First-principles data

[r²SCAN] orthorhombic OsRuW (Cmcm, No. 63), without spin polarization: density = 18.17 g/cm³, cohesive energy = 7.47 eV/atom, states at Fermi level = 0.718 per eV per atom
[r²SCAN+rVV10] tetragonal AlAuTe₂(101) surface (I4̄2d, No. 122) (remark: may be polar): surface energy = 0.43 J/m²
[r²SCAN+rVV10] hexagonal MoS₆W₂ (P6₃/mcm, No. 193): shear modulus = 34 GPa, Young's modulus = 86 GPa
[HSE] hexagonal Bi₃DyO₁₃PbSi₃ (P6₃, No. 173) (remark: 4f levels left out): calculated band gap = 5.02 eV
[r²SCAN] Au5Si3 (Cmmm): energy of formation = 0.06 eV per atom
[r²SCAN] orthorhombic Mn₂NTe (Cmcm, No. 63): volume = 18.4 Å³ per atom
[r²SCAN+rVV10 with independent particles and HSE06's gap, where absorption reaches 1 per μm] orthorhombic Rb₂Te₂ (Pbam, No. 55) (remark: by direct transitions alone, 0.57 eV above the indirect gap): photon energy at which absorption reaches 1 per μm = 1.74 eV
[HSE06+D3] monoclinic CF₇N (Pc, No. 7): volume = 15.9 Å³ per atom
[r²SCAN] Cs2Te2S (Pnma), (011) surface: surface energy = 0.14 J/m²
[r²SCAN] triclinic Al₆Ca₆Ga₆Hf₆La₆O₄₈SbSc (P1, No. 1): volume = 12.9 Å³ per atom
[Ziman's formula (on r²SCAN's electron-phonon coupling, with PBEsol's spin-orbit correction)] trigonal BaCu₂NaSb₂ (P3̄m1, No. 164), spin-orbit: if heavy: rise of the phonon-limited resistivity with temperature at 300 K in r2SCAN, with any correction for spin-orbit coupling = 0.349 % per K
[r²SCANh] tetragonal ordered Hg₀.₂Zn₀.₈SiAs₂ (I4̄, No. 82) (remark: without LO-TO splitting): top optical phonon = 414 cm⁻¹
[PBEsol+U, on the structure from r²SCAN+U, of the electrons alone, at long wavelengths] monoclinic Mn₂NbP₁₂ (C2/c, No. 15): birefringence = 0.298, refractive index = 4.457
[r²SCAN] trigonal GeO₆Pb₂ (P321, No. 150): shear modulus = 68 GPa, Young's modulus = 178 GPa
[r²SCAN+U] Ni2SiO4 (Pnma): volume = 10.2 Å³ per atom [experiment: volume 10.10 Å³/atom (298 K, diffraction)]
[r²SCAN, with independent particles] cubic RuSc₂Tc (Fm3̄m, No. 225): film's extinction coefficient k at 365 nm = 2.42, film's refractive index n at 365 nm = 3.19
[r²SCAN] tetragonal BaCaMgN₄W (I4̄, No. 82): calculated band gap = 3.12 eV
[r²SCAN] rhombohedral C₃CaGa (R3̄m, No. 166): density = 3.49 g/cm³, energy above competing phases = -36 meV/atom, cohesive energy = 5.84 eV/atom, states at Fermi level = 0.19 per eV per atom
[r²SCAN] C14 Laves phase KAu2 (P63/mmc): density = 10.51 g/cm³, energy above competing phases = -1 meV/atom, cohesive energy = 2.90 eV/atom, states at Fermi level = 0.23 per eV per atom
[r²SCAN+rVV10] (SF3)(BF4) (P31), (11-21) surface (remark: perhaps lowered by a distortion): surface energy = 0.19 J/m²
[r²SCAN] Fe3Pd2 (P4/mmm): volume = 13.4 Å³ per atom
[r²SCAN] HgGa2SiP4 (I-4), (100) surface: ionization potential = 5.64 eV
[r²SCAN+rVV10] monoclinic ordered KIn₀.₅Ga₀.₅Sn₂ (Cc, No. 9): bulk modulus = 38 GPa
[r²SCAN+rVV10] rhombohedral BiITe(0001) surface (R3̄m, No. 166): surface energy = 0.12 J/m²
[r²SCAN] rhombohedral LaO₂₄Sr₇Ta₆V₂ (R32, No. 155): largest atomic moment = 1.83 μB, magnetisation = 0.07 T, size of the spin polarisation at Fermi level = 100 %, lead of parallel spins over the best other order = 25 meV per magnetic atom
[r²SCAN] rhombohedral O₉Pb₃Sb₄(112̄0) surface (R3, No. 146) (remark: may be polar): surface energy = 0.45 J/m²
[HSE] palmierite-type O₈Sr₃V₂: net moment = 0.00 μB per atom
[r²SCAN+rVV10] tetragonal Li₂MgSnTe₄(112) surface (I4̄, No. 82): surface energy = 0.48 J/m²
[r²SCAN+rVV10] trigonal K₃O₁₄V₅ (P31m, No. 157): shear modulus = 24 GPa, Young's modulus = 63 GPa
[Boltzmann equation in r²SCAN+rVV10] triclinic AlGeNaSn₄ (P1, No. 1), temperature: 300: mean lattice thermal conductivity at 300 K by the Boltzmann equation in r2SCAN = 2.18 W/(m K), lattice thermal conductivity in its worst direction at 300 K by the Boltzmann equation in r2SCAN = 1.81 W/(m K), ratio of the best direction's lattice thermal conductivity to the worst's at 300 K by the Boltzmann equation in r2SCAN = 1.35, mean width of the phonons, as a share of their frequency, at 300 K by the Boltzmann equation in r2SCAN = 2.54 %, share of the lattice thermal conductivity that is tunnelling between modes at 300 K by the Boltzmann equation in r2SCAN = 3.21 %
[Meep, on r²SCAN with the gap of HSE06] monoclinic GaO₁₂SbScTaTi₂ (Cm, No. 8): wire-grid extinction ratio at 193 nm = 29.9 dB, wire-grid transmittance at 193 nm = 31 %
[r²SCAN] trigonal CoGa₄N₅ (P3m1, No. 156): volume = 11.2 Å³ per atom